Simulation summary

Formula & Symmetry & System & Theory & Remark & Result & expt. \\
\hline
indium(III) phosphide (InP) & - & film, in (110) orientation,, ~10 Å thick & DFT (PBEsol) & - & electron affinity (EA) 4.19 eV & - \\
PtPb & - & film, in (10-10) orientation,, ~11 Å thick & rVV10 & - & electron work function 4.22 eV & - \\
LiI & Fm-3m & (110) surface, 4.3 Å film & r2SCAN+D3(BJ) & doubtful: it includes the strain energy of another functional's geometry & surface energy 0.24 J m-2 & - \\
tetragonal strontium titanium oxide & - & (100)-oriented surface, 11.0 Å slab & rigid-ion Morse (force field) & doubtful & surface energy 1.66 J m-2 & - \\
ScAlN2 & I41/amd & (001) surface, 4.2 Å film & LAK & doubtful: it includes the strain energy of another functional's geometry & surface energy 1.36 J m-2 & - \\
Si3GeO8 & C2 & neutral Si vacancy (site 2 of 2), 24-atom cell & hybrid DFT (HSE06) & - & calculated largest energy gap near the Fermi level 2.813 eV; calculated occupied-unoccupied gap 1.535 eV; total magnetization of the cell 4 μB; highest spin moment of any atom 0.823 μB & - \\
C40 tungsten silicide & - & (0001)-oriented surface, 6.6 Å slab & PET-OMat-S (machine-learned potential) & - & surface energy 1.75 J m-2 & - \\
antifluorite dimagnesium stannide & Fm-3m & neutral Mg self-interstitial, cell size N_atoms = 24 & DFT (PBE) & - & max. displacement of host atoms 0.105 Å & - \\
YNbB₄ & Pmmm & - & DFT (PBEsol) & - & lattice parameter along the a axis 3.151 Å; b-axis length 3.526 Å; c lattice constant 5.520 Å & - \\
AgCuO₂ & C2/m & - & DFT (PBE) & - & lattice parameter along the a axis 6.651 Å; b-axis length 2.832 Å; c lattice constant 5.996 Å; mass per unit volume 6.457 g/cm³; average nearest-neighbor distance 1.943 Å; lattice angle β of the conventional cell 112.1 degrees & a = 6.062, b = 2.802, c = 5.859 Å (powder X-ray diffraction, on the paper's own axes) \\
SnSi3O8 & P2/m & - & PW91 & doubtful: it includes the strain energy of another functional's geometry & E_form -2.27 eV atom⁻¹ & - \\
PdCo2Si6 & P-3m1 & (10-10) surface, 6.5 Å film & DFT (PBEsol) & - & electron work function 4.98 eV & - \\
TiCu & P-6m2 & - & PET-MAD-S 1.6 (machine-learned potential) & without LO-TO splitting & highest phonon wavenumber at q = 0 (without LO–TO splitting) 267 cm^-1 & - \\
ordered Hf₀.₅Zr₀.₅Se₀.₅S₀.₅Te & - & 2D sheet & DFT (PBE) & - & electron work function 4.97 eV & - \\
LaOBiS2 & P4/nmm & sheet, 2 layers & PBE+D3(BJ) & - & electron affinity (EA) 4.50 eV & - \\
Ti₄C₃N & Pm-3m & - & r2SCAN+rVV10 & - & average DOS within approximately ±0.4 eV of the Fermi level 0.210 states/eV per atom; Hill-averaged shear modulus GH 212.4 GPa; Hill-averaged Young's modulus 507.8 GPa; ω_max(Γ) of the simulation cell 617.4 cm^-1; energy relative to the composition-weighted average of TiN and TiC in their Fm-3m forms -38.20 meV atom⁻¹; νH 0.195 & - \\
Y₂ScInAlN₅ & Imm2 & - & DFT (r2SCAN) & - & mass per unit volume 5.778 g/cm³; average nearest-neighbor distance 2.247 Å; lattice parameter along the a axis 3.245 Å; b-axis length 4.697 Å; c lattice constant 16.39 Å; mean bond length at the Sc site for 6-fold coordination 2.278 Å & - \\
KCaCO₃F & P-6m2 & (11-20)-oriented surface, 5.2 Å slab & SevenNet-l3i5 (machine-learned potential) & - & surface energy 0.42 J m-2 & - \\
ScNbN₂Br₂ & Pmm2 & 2D sheet, layer count 2 & PBE+D3(BJ) & - & energy of cleavage 0.32 J m-2 & - \\
InGa₂P₂As & Imm2 & - & GFN1-xTB (tight binding) & - & bulk modulus 68 GPa & - \\
trisilicon tetranitride (Si₃N₄) & - & film, in (0001) orientation,, roughly 7 Å in thickness, outermost N sites occupied by P & HSE06@PBE & - & calculated energy band gap 2.81 eV & - \\
YSc₃In₂N₆ & C2/m & (100)-oriented surface, 9.8 Å slab & DFT (LDA) & - & calculated energy band gap 0.00 eV & - \\
BiSbAs₂O₁₀ & P-1 & - & DFT (PBE) & - & harmonic mean of the directional hole effective masses 2.495 m_0 & - \\
ordered Si₀.₁₂₅Ge₀.₈₇₅ & P-43m & - & PET-OMAD-S (machine-learned potential) & - & bulk modulus 67 GPa & - \\
PbSb2O6-type strontium metaantimonate & - & (11-20)-oriented surface, 8.0 Å slab & DFT (PBE) & - & ionisation energy 7.06 eV & - \\
WC-type molybdenum monophosphide & - & - & DFT (PBE) & - & average DOS within approximately ±0.4 eV of the Fermi level 0.405 states/eV per atom & - \\
TaMoS₄ & Pm & 2D sheet, layer count 2 & PBE+D3(BJ) & - & average DOS within approximately ±0.2 eV of the Fermi level 0.464 states/eV per atom & - \\
ordered MoS₁.₅Se₀.₅ & Pmm2 & Te incorporated on the Se sublattice, site fraction 1/4 & PBE+D2 & - & calculated largest energy gap near the Fermi level 0.698 eV; calculated occupied-unoccupied gap 0.698 eV & MoS1.5Se0.5 (alloy, P63/mmc): optical gap = 1.79 eV (1 layer, photoluminescence) \\
ordered Tl₃Si₀.₅Ge₀.₅F₇ & Cmmm & - & DFT (r2SCAN) & - & electron band mass 0.49 m_0 & - \\
PbSnO₂ & P4/nmm & 2D sheet, 1L & rev-vdW-DF2 & - & energy of cleavage 0.34 J m-2 & - \\
In3GaN4 & P3m1 & S substituting for N (site 4 of 4), 1 in 16 & DFT (PBEsol) & - & lattice parameter along the a axis 3.487 Å; c lattice constant 11.42 Å; average distance from the dopant site to its 4 nearest neighbors 2.465 Å; per-atom volume change ΔV/V0 3.692 % & - \\
ordered W₀.₅Mo₀.₅Se₁.₅Te₀.₂₅S₀.₂₅ & P3m1 & - & rVV10 & doubtful: it includes the strain energy of another functional's geometry & E_form -0.46 eV atom⁻¹ & - \\